First-principles data

Ag₃Co₃Sn₂ [R3m] (alternating spin-up and spin-down (101̄0) planes) was studied in PBE, where its volumetric mass density equals 9.645 g/cm³ and its mean nearest-neighbor separation equals 2.669 Å. Within PBE, MnCo₃ [P6̄m2] is found to have a volumetric mass density of 8.990 g/cm³, a mean nearest-neighbor separation of 2.457 Å, a lattice parameter a of 2.480 Å, a c lattice constant of 8.036 Å and an average nearest-neighbor distance at the 12-coordinate Mn site of 2.465 Å. Within PBE, HfZrTi₂Mo₈ [P3m1] is found to have a volumetric mass density of 8.893 g/cm³, a mean nearest-neighbor separation of 2.761 Å, a lattice parameter a of 5.355 Å, a c lattice constant of 8.518 Å and a mean distance between the Mo site and its first-shell neighbors of 2.851 Å. Within PBE, gallium phosphate [Pmc2₁] is found to have a volumetric mass density of 4.703 g/cm³, a mean nearest-neighbor separation of 1.759 Å, a lattice parameter a of 2.758 Å, a b of 4.586 Å, a c lattice constant of 9.196 Å and an average nearest-neighbor distance at the 6-coordinate P site of 1.759 Å. Measurements on GaPO4 (α-quartz homeotype, P3121) find a density of 3.57 g/cm³ (single crystal, 298 K). Al₂NP [P4̄m2] (Pm configuration, 67% heteroatomic pairs) was studied in PBEsol, where its volumetric mass density equals 2.785 g/cm³ and its mean nearest-neighbor separation equals 2.057 Å. Within PBE, indium [I4₁/amd] (remark: doubtful) is found to have a volumetric mass density of 6.758 g/cm³. In the lab, In (distorted ccp, I4/mmm) shows a density of 7.31 g/cm³. Within PBEsol, Co2RuSi [Fm-3m] is found to have a volumetric mass density of 8.861 g/cm³, a mean nearest-neighbor separation of 2.468 Å, a lattice parameter a of 5.700 Å and an average nearest-neighbor distance at the 8-coordinate Ru site of 2.468 Å. ZrAuSiAs [P4/nmm] was studied in PBEsol, where its volumetric mass density equals 9.241 g/cm³, its mean nearest-neighbor separation equals 2.710 Å, its lattice parameter a equals 3.768 Å, its c lattice constant equals 9.902 Å and its average nearest-neighbor distance at the 8-coordinate Au site equals 2.758 Å. InAlAsBi [R3m] was studied in PBE, where its volumetric mass density equals 5.643 g/cm³, its mean nearest-neighbor separation equals 2.608 Å, its lattice parameter a equals 4.467 Å, its c lattice constant equals 21.75 Å and its average nearest-neighbor distance at the 4-coordinate Bi site equals 2.801 Å. Na3BaLuSe4 [P-43m] (+1.5% uniaxial strain along [001]) was studied in PBEsol, where its volumetric mass density equals 3.934 g/cm³, its mean nearest-neighbor separation equals 2.819 Å, its d_min(Se–first shell) equals 2.690 Å, its distance from selenium to the furthest atom in its first coordination sphere equals 3.070 Å and its average strain perpendicular to the loading direction equals -0.549 %. ScYN2 [C2/m] was studied in PBEsol, where its volumetric mass density equals 5.248 g/cm³, its mean nearest-neighbor separation equals 2.297 Å, its lattice parameter a equals 17.17 Å, its b equals 3.308 Å, its c lattice constant equals 5.739 Å and its conventional-cell β equals 109.5 °. Within PBE, SnTi₅N₈ [R3̄m] is found to have a volumetric mass density of 4.858 g/cm³, a mean nearest-neighbor separation of 1.997 Å, a lattice parameter a of 6.082 Å, a c lattice constant of 15.05 Å and a mean distance between the Ti site and its first-shell neighbors of 2.048 Å. Mg₃MnO₄ [Pm3̄m] ((001)-plane biaxial strain: -2%) was studied in PBEsol, where its volumetric mass density equals 4.212 g/cm³, its mean nearest-neighbor separation equals 2.088 Å, its d_min(Mg–first shell) equals 2.088 Å, its distance from magnesium to the furthest atom in its first coordination sphere equals 2.168 Å and its relative change in the (001) interplanar spacing equals 1.715 %. rock-salt ytterbium monoselenide [Fm3̄m] was studied in PBE, where its volumetric mass density equals 8.131 g/cm³. ordered GaSb₀.₂₅As₀.₇₅ [P4̄3m] was studied in PBEsol, where its volumetric mass density equals 5.385 g/cm³, its mean nearest-neighbor separation equals 2.489 Å, its lattice parameter a equals 5.778 Å and its average nearest-neighbor distance at the 4-coordinate Sb site equals 2.585 Å. Within PBE+D3(BJ), ordered Cd₀.₅Hg₀.₅Br₂ [P4̄m2] is found to have a volumetric mass density of 5.289 g/cm³, a mean nearest-neighbor separation of 2.649 Å, a lattice parameter a of 4.174 Å, a c lattice constant of 11.40 Å and an average nearest-neighbor distance at the 2-coordinate Br site of 2.649 Å. VSi4C4Sn [Imm2] was studied in PBE, where its volumetric mass density equals 4.128 g/cm³, its mean nearest-neighbor separation equals 2.007 Å, its lattice parameter a equals 3.090 Å, its b equals 18.35 Å, its c lattice constant equals 4.683 Å and its average nearest-neighbor distance at the 2-coordinate V site equals 2.585 Å. Sn₃Pb₅Si₄ [P3m1] was studied in PBEsol, where its volumetric mass density equals 7.183 g/cm³, its mean nearest-neighbor separation equals 2.745 Å, its lattice parameter a equals 3.786 Å, its c lattice constant equals 28.02 Å and its average nearest-neighbor distance at the 4-coordinate Pb site equals 3.167 Å. K₃LiCr₂O₈ [P3̄m1] was studied in PBE, where its volumetric mass density equals 2.715 g/cm³, its mean nearest-neighbor separation equals 1.934 Å, its lattice parameter a equals 5.786 Å, its c lattice constant equals 7.516 Å and its average nearest-neighbor distance at the 6-coordinate Li site equals 2.248 Å. TiMoS₄ [P6̄m2] was studied in PBE+D3(BJ), where its volumetric mass density equals 4.248 g/cm³, its mean nearest-neighbor separation equals 2.408 Å, its lattice parameter a equals 3.217 Å, its c lattice constant equals 11.87 Å and its average nearest-neighbor distance at the 6-coordinate Ti site equals 2.404 Å. Mo₂Nb₂S₇Se [P3m1] was studied in PBE+D3(BJ), where its volumetric mass density equals 5.168 g/cm³, its mean nearest-neighbor separation equals 2.443 Å, its lattice parameter a equals 3.237 Å, its c lattice constant equals 24.11 Å and its average nearest-neighbor distance at the 6-coordinate Nb site equals 2.478 Å. AlSn [R3̄m] was studied in PBE, where its volumetric mass density equals 5.244 g/cm³, its mean nearest-neighbor separation equals 3.135 Å, its lattice parameter a equals 3.259 Å, its c lattice constant equals 15.05 Å and its shortest Sn nearest-neighbor distance equals 3.135 Å. Within PBEsol, Li₂CuP [Fm3̄m] is found to have a volumetric mass density of 3.769 g/cm³, a mean nearest-neighbor separation of 2.494 Å, a lattice parameter a of 5.759 Å and an average nearest-neighbor distance at the 8-coordinate P site of 2.494 Å. HgZnTe2 [P3m1] was studied in PBEsol, where its volumetric mass density equals 6.924 g/cm³, its mean nearest-neighbor separation equals 2.685 Å, its lattice parameter a equals 4.437 Å, its c lattice constant equals 7.332 Å and its average nearest-neighbor distance at the 4-coordinate Hg site equals 2.792 Å. C15 HfNi₂ was studied in PBE, where its volumetric mass density equals 11.85 g/cm³, its mean nearest-neighbor separation equals 2.588 Å, its lattice parameter a equals 6.922 Å and its average nearest-neighbor distance at the 16-coordinate Hf site equals 2.902 Å. As measured, it has a = 6.906 Å (diffraction). AuGa₃ [P6₃/mmc] was studied in PBE+D3(BJ), where its volumetric mass density equals 9.385 g/cm³, its mean nearest-neighbor separation equals 2.838 Å, its lattice parameter a equals 6.090 Å, its c lattice constant equals 4.475 Å and its average nearest-neighbor distance at the 12-coordinate Ga site equals 2.946 Å. Within PBEsol, Fe₃NiSi₈ [Pmmm] is found to have a volumetric mass density of 4.901 g/cm³, a mean nearest-neighbor separation of 2.296 Å, a lattice parameter a of 3.748 Å, a b of 5.408 Å, a c lattice constant of 7.536 Å and an average nearest-neighbor distance at the 8-coordinate Fe site of 2.311 Å. PbHgSTe [R3m] was studied in PBEsol, where its volumetric mass density equals 7.011 g/cm³, its mean nearest-neighbor separation equals 2.762 Å, its lattice parameter a equals 4.263 Å, its c lattice constant equals 25.61 Å and its average nearest-neighbor distance at the 4-coordinate Pb site equals 3.061 Å. Within PBEsol, Ru₃Pt [Pm3̄m] is found to have a volumetric mass density of 15.10 g/cm³, a mean nearest-neighbor separation of 2.686 Å, a lattice parameter a of 3.799 Å and an average nearest-neighbor distance at the 12-coordinate Ru site of 2.686 Å. Li₂HSeCl [Imma] was studied in PBEsol, where its volumetric mass density equals 2.199 g/cm³, its mean nearest-neighbor separation equals 2.015 Å, its lattice parameter a equals 6.381 Å and its mean distance between the Se site and its first-shell neighbors equals 1.476 Å. Within r²SCAN, ordered Sn₀.₁₂₅Si₀.₈₇₅ [P4̄m2] is found to have a volumetric mass density of 3.016 g/cm³, a mean nearest-neighbor separation of 2.394 Å, a lattice parameter a of 3.936 Å, a c lattice constant of 11.21 Å and an average nearest-neighbor distance at the 4-coordinate Sn site of 2.543 Å. VW₃Se₆Te₂ [Pm] was studied in PBE+D3(BJ), where its volumetric mass density equals 8.857 g/cm³, its mean nearest-neighbor separation equals 2.547 Å, its lattice parameter a equals 5.780 Å, its b equals 3.339 Å, its c lattice constant equals 12.94 Å and its conventional-cell β equals 91.06 °.